Calculated properties

HSE06 hybrid DFT gives SrMgGa4 (space group P-6m2) an elastic constant C33 of 45.94 GPa, an elastic constant C44 of 29.73 GPa, a Poisson's ratio νH in the Hill approximation of 0.250, a longitudinal wave speed cL in a polycrystal of 4.065 km/s, an isotropic aggregate VS of 2.348 km/s and a Debye temperature (elastic) of 279.4 K.
r2SCAN meta-GGA gives BaSnF6 (barium hexafluorostannate) (space group R-3m) (fixed BaIrF6 cell) a lowest optical phonon frequency at Γ (imaginary shown as negative) of -64.57 1/cm.
HSE06 hybrid DFT predicts that AgCuAl2Te4 (space group I-42m) has a calculated lowest direct band-gap energy E_dir of 1.472 eV.
v2-sregTM predicts that Na2SnF6 (sodium hexafluorostannate) (space group P-31m) has a calculated lowest direct band-gap energy E_dir of 5.698 eV.
vdW-DF2 gives MnRuRhGe (space group F-43m) a magnetization M of 1.01 Bohr magnetons per atom.
vdW-DF-cx predicts that Mn2N (space group P63/mmc) (+2.4% biaxial strain in the (0001) plane) has a cell volume per atom of 8.8 A^3/atom.
AK13 gives PbZnSSe (space group P6_3mc) a hole effective mass mh* harmonically averaged over directions of 0.836 m_e.
DFT (PBEsol) predicts that Al3InSe4 (space group Pm-3m) (remark: doubtful) has an electronic DOS in a window of about ±0.2 eV centered on the Fermi energy of 0.493 states/eV per atom.
HISS gives TiRh5 (space group Cmmm) (+2% [001] uniaxial strain) a cell volume per atom of 13.7 A^3/atom.
DFT (PBEsol) gives Ti4ZnInN2 (space group P-6m2) (-3% [1-100] uniaxial strain) (remark: without LO-TO splitting) a highest optical phonon frequency at Γ of 647 1/cm.
DFT (PBEsol) gives Ti4NbCo (space group P4/mmm) an electronic DOS in a window of about ±0.2 eV centered on the Fermi energy of 1.136 states/eV per atom, a DOS spin polarization near EF of -0.30 %, a Hill shear modulus of 37.64 GPa, a Hill-averaged Young's modulus of 103.9 GPa, an elastic constant C11 of 223.7 GPa and an elastic constant C12 of 99.56 GPa.
r²SCAN+rVV10+SOC predicts that Ba2AgCu (space group R3m) has an electronic DOS in a window of about ±0.2 eV centered on the Fermi energy of 0.685 states/eV per atom and a Fermi velocity averaged over the Fermi surface of 3.624 10⁵ m/s.
r2SCAN meta-GGA gives Ba2AsI (space group R-3m) a cell volume per atom of 42.3 A^3/atom.
DFT (PBEsol) gives SrPtO3 (space group Cmcm) (remark: without LO-TO splitting) a highest optical phonon frequency at Γ of 625 1/cm.
HSE06 hybrid DFT predicts that NaBeAs (space group P6_3/mmc) (remark: doubtful: it includes the strain energy of another functional's geometry) has an E_form of -0.50 eV per atom.
LAK gives NbTiSi2 (space group Pmn2_1) (remark: doubtful: it includes the strain energy of another functional's geometry) an E_form of -0.64 eV per atom.
DFT-LDA predicts that Mg2CdSc6Zn3 (space group Cmmm) (remark: doubtful: it includes the strain energy of another functional's geometry) has an E_form of -0.26 eV per atom.
HSE06 hybrid DFT predicts that IrGe (space group P213) has a Poisson's ratio νH in the Hill approximation of 0.378, a longitudinal wave speed cL in a polycrystal of 4.589 km/s, an isotropic aggregate VS of 2.030 km/s and a Debye temperature (elastic) of 280.8 K. As measured, IrGe (Pnma) has a Debye temperature of 160 K (polycrystal, calorimetric, T^3 term of normal-state low-temperature heat capacity).
LC-ωPBE predicts that GaAl6P2As5 (space group R3m) (remark: doubtful: the k-mesh, or the interpolation on it, may be too coarse) has a calculated lowest direct band-gap energy E_dir of 10.92 eV.
BLYP gives CaYB2O6 (space group R-3) (remark: doubtful: the average over energy may be far from the value at the Fermi level itself, and can even change the other way) an electronic DOS in a window of about ±0.2 eV centered on the Fermi energy of 0.744 states/eV per atom.
r2SCAN meta-GGA predicts that InGaAl3Sb5 (space group R3m) has a hole effective mass mh* harmonically averaged over directions of 0.146 m_e.
r2SCAN meta-GGA gives Na2CdSnO4 (space group I-4) (remark: doubtful) a hole effective mass mh* harmonically averaged over directions of 1.306 m_e.
DFT (PBEsol) predicts that IrPtNi2Si2 (space group P4mm) has an E_form of -0.63 eV per atom.
GAM gives In2PAs (space group C2/m) a calculated electronic band gap of 0.00 eV.
DFT (PBEsol) predicts that MgPbAsP (space group I2_12_12_1) has a cell volume per atom of 27.5 A^3/atom.
HSE06 hybrid DFT predicts that BaSr3Pd (space group Pm-3m) has a calculated electronic band gap of 0.00 eV.
SevenNet-l3i5 (machine-learned potential) predicts that Ag2InSn (space group Amm2) has an E_form of 0.00 eV per atom.
mBEEF gives TaW2ReP4 (space group P-6m2) an E_form of -0.36 eV per atom.
PET-OMat-S (machine-learned potential) gives K2NaBi (space group F-43m) a Hill shear modulus of 5.41 GPa, a Hill-averaged Young's modulus of 14.32 GPa, an elastic constant C11 of 18.56 GPa, an elastic constant C12 of 10.91 GPa, an elastic constant C44 of 6.84 GPa and a Poisson's ratio νH in the Hill approximation of 0.323.
DFT (PBEsol) gives CaZrO3 (calcium zirconium oxide) (space group R3c) a compression modulus of 154 GPa. Measurements on CaZrO3 (Pnma) find a bulk modulus of 154 GPa.
r2SCAN meta-GGA gives Ag2InGaO4 (space group P-3m1) a calculated lowest direct band-gap energy E_dir of 1.696 eV.
DFT (PBEsol) predicts that K2CdO2 (space group I4/mmm) has a cell volume per atom of 20.8 A^3/atom. In the lab, K2CdO2 (Pbcn) shows a volume of 19.20 Å³/atom (diffraction).